DFT results

InGa₃N₄ [P4̄m2, #115], biaxial ε_∥ = +2.4%, (001) plane
functional: PBEsol
volume: 12.5 Å³ per atom

BaPbTi₂O₆ [Pmm2, #25]
functional: MACE-MPA-0 (machine-learned potential)
remark: doubtful: it relaxed to a cell whose proportions differ from the given one's by over 8%
volume: 13.9 Å³ per atom

LaCo₂Al₃ [Cmcm, #63]
functional: PBE
volume: 17.0 Å³ per atom

cadmium gallium oxide spinel
functional: PET-MAD-S 1.6 (machine-learned potential)
volume: 11.4 Å³ per atom

In₂PAs [P4̄m2, #115], uniaxial strain ε = +1% along [100]
functional: PBE
volume: 27.9 Å³ per atom

chromium dibromide [P4₂/mnm, #136]
functional: PBE+D3(BJ)
volume: 25.2 Å³ per atom

zincblende boron monophosphide, biaxial ε_∥ = +1.5%, (001) plane
functional: PBEsol
volume: 12.1 Å³ per atom
experimental value: unstrained BP (F-43m): volume = 11.68 Å³/atom (diffraction)

WMoCo₆ [P6̄m2, #187]
functional: PET-OMat-S (machine-learned potential)
volume: 11.5 Å³ per atom

CuSnO₂ [P4mm, #99]
functional: LDA
volume: 14.5 Å³ per atom

PtFeNi6 [Fm-3m], +0.75% biaxial strain in the (001) plane
functional: PBEsol
volume: 11.3 Å³ per atom

yttrium orthoniobate [P4̄m2, #115]
functional: PBEsol
volume: 11.3 Å³ per atom
experimental value: YNbO4 (C2/c): volume = 12.22 Å³/atom (diffraction)

TiVGeSi₃ [C2, #5], uniaxial strain ε = -3.6% along [100]
functional: SevenNet-l3i5 (machine-learned potential)
volume: 13.6 Å³ per atom

potassium niobium oxide [Pm3̄m, #221], uniaxial strain ε = -2.4% along [111]
functional: rev-vdW-DF2
volume: 12.9 Å³ per atom
experimental value: unstrained KNbO3 (P4mm): volume = 12.98 Å³/atom (diffraction)

RbCa₄AsO₃ [P6̄m2, #187], uniaxial strain ε = -1.6% along [0001]
functional: r2SCAN
volume: 24.1 Å³ per atom

HfTaSi₂ [R3̄m, #166], uniaxial strain ε = -1% along [112̄0]
functional: PET-OMat-S (machine-learned potential)
volume: 18.0 Å³ per atom

Be₃MgO₄ [I4̄2m, #121]
functional: PBEsol+U
volume: 8.0 Å³ per atom

3C-carborundum, biaxial ε_∥ = -2%, (111) plane
functional: EDIP (force field)
volume: 10.1 Å³ per atom
experimental value: unstrained SiC (F-43m): volume = 10.35 Å³/atom (diffraction)

manganese diselenide [Pa3̄, #205], ferromagnetic (001) sheets with alternating magnetization
functional: PBE
volume: 17.6 Å³ per atom

Lu₂GaScO₆ [P6̄m2, #187], uniaxial strain ε = +4.5% along [11̄00]
functional: PET-MAD-S 1.6 (machine-learned potential)
volume: 12.6 Å³ per atom

MgZn₃O₄ [P4̄m2, #115], uniaxial strain ε = +1.5% along [110]
functional: r2SCAN+rVV10
volume: 11.7 Å³ per atom

InGaPSb [Pmm2, #25]
functional: PBEsol
volume: 27.4 Å³ per atom

Ta₅SiC₆ [P31m, #157]
functional: LDA
volume: 12.2 Å³ per atom

bixbyite indium sesquioxide [Ia3̄, #206]
functional: SevenNet-0 (machine-learned potential)
volume: 13.6 Å³ per atom
experimental value: volume = 12.94 Å³/atom (diffraction)

SiGe7 [P-43m], -1% biaxial strain in the (110) plane
functional: MACE-MPA-0 (machine-learned potential)
volume: 22.6 Å³ per atom